crystal & space group & case & theory & remark & result & measured \\
\hline
AlIn2Ga3P6 & Cm & - & HSE06 & - & calculated bandgap energy 1.23 eV & - \\
(11-20)-oriented CuPt-type InGaAs2 surface & - & 6.2 Å film & PBE+D3(BJ) & - & calculated lowest direct band-gap energy E_dir 0.730 eV & bulk Ga0.5In0.5As (alloy, F-43m): band gap 0.81 eV \\
C15 yttrium dialuminide & - & Zr_Y, 1 in 8 & PBE & - & DOS near E_F (about ±0.4 eV) 0.492 states/eV per atom & - \\
Sn2PtS6 & P-3m1 & Cl_S (site 1 of 3), 1 in 24 & PBE+D3(BJ) & - & unit-cell edge length a 3.641 Å; length of lattice vector c 16.42 Å; average distance from the impurity site to the 3 nearest atoms 2.530 Å; relative change in volume per atom 0.497 % & - \\
clausthalite (lead selenide) & - & In_Pb, 1 in 16 & PBEsol & doubtful & net μ_spin per cell 0.490 μB; maximum site-projected spin moment 0.107 μB & - \\
Hf5CN4 & Immm & neutral N vacancy (site 2 of 2), 30-atom cell, from the pure elements & PBEsol & - & ΔE_f 3.74 eV & - \\
hexagonal molybdenum ditelluride & - & - & LDA & - & calculated bandgap energy 0.63 eV & band gap 1.0 eV (single crystal, resistivity versus temperature) \\
SnGeSi & P3m1 & V_Si⁰ (next to 4 Sn), 24-atom cell, from the pure elements & MACE-MPA-0 (machine-learned potential) & - & ΔE_f 0.89 eV & - \\
SrHfCu10 & P6/mmm & V_Cu⁰ (site 3 of 3), 36-atom cell, from the pure elements & PBEsol & - & ΔE_f 0.32 eV & - \\
beta-tin nitride & P63/m & Ge_N (site 1 of 2), 1 in 16 & PBEsol & doubtful & net μ_spin per cell 0.333 μB; maximum site-projected spin moment 0.018 μB & - \\
Al2GaB3P6 & Cm & - & PET-MAD-S 1.6+D3(BJ) (machine-learned potential) & - & bulk modulus K 103 GPa & - \\
Ge3Si3N8 & Cc & Si_Ge⁰ (site 2 of 3), 28-atom cell & r²SCAN & - & calculated largest energy gap near the Fermi level 3.976 eV; calculated E_LUMO − E_HOMO 3.976 eV & - \\
TiSiC2 & P3m1 & (11-20) surface, 8.1 Å film & PBEsol & - & mean distance to the closest neighbouring atom 1.876 Å; film thickness t from the outermost nuclear positions 6.802 Å; smallest interatomic separation 1.791 Å & - \\
(10-10)-oriented hexagonal cadmium telluride surface & - & 4.0 Å film & PBE & - & calculated bandgap energy 1.70 eV & CdTe (P63mc): band gap 1.47 eV (film, UV-Vis absorption) \\
B20 NiSi & P213 & - & PBE & - & unit-cell edge length a 4.519 Å; mass per unit volume 6.244 g/cm3; mean distance to the closest neighbouring atom 2.367 Å; smallest interatomic separation 2.367 Å & NiSi (Pnma): density 5.92 g/cm³ \\
HfTiO4 (hafnium titanate) & Pmn21 & (1 0 0) surface plane, 5.8 Å film & HSE06 & - & calculated lowest direct band-gap energy E_dir 5.793 eV & - \\
(11-20)-oriented Sn4PbS3Te2 surface & R3m & 8.6 Å film & PBEsol & - & electron affinity 3.69 eV & - \\
W2S3Se & C2/m & sheet, 1 layer & r2SCAN+D3(BJ)-ATM & doubtful & electron affinity 3.67 eV & - \\
MgZn4O5 & R3m & Ga_Zn (site 3 of 4), 25% Ga & r²SCAN & - & calculated largest energy gap near the Fermi level 0.258 eV; calculated E_LUMO − E_HOMO 0.000 eV & Zn0.8Mg0.2O (alloy, wurtzite, P63mc): optical gap 3.75 eV (film, 300 K, nominal composition, Mg fraction 0.1725 by EDX, Tauc plot of absorption) \\
Y2Ga2AlInN6 & P1 & V_Y⁰ (site 1 of 2), 36-atom cell & PBE & - & net μ_spin per cell 3 μB; maximum site-projected spin moment 0.541 μB & - \\
Ga4AlIn3P8 & Pm & - & PBE & doubtful: it includes the strain energy of another functional's geometry & ΔE_f -0.35 eV per atom & - \\
fluorite-type cobalt disilicide & - & - & PBE & - & DOS near E_F (about ±0.2 eV) 0.339 states/eV per atom; mean carrier speed at the Fermi energy 7.540 10⁵ m/s & - \\
CoNiGeSi & P21/m & (001) surface, 11.7 Å film & PBEsol & - & mean distance to the closest neighbouring atom 2.285 Å; film thickness t from the outermost nuclear positions 10.47 Å; smallest interatomic separation 2.266 Å & - \\
CdI2-type hafnium diselenide & - & two-dimensional structure, 3 layers & PBE+D3(BJ) & - & calculated bandgap energy 0.37 eV & bulk HfSe2 (CdI2 type, P-3m1): band gap 1.13 eV (indirect, optical absorption) \\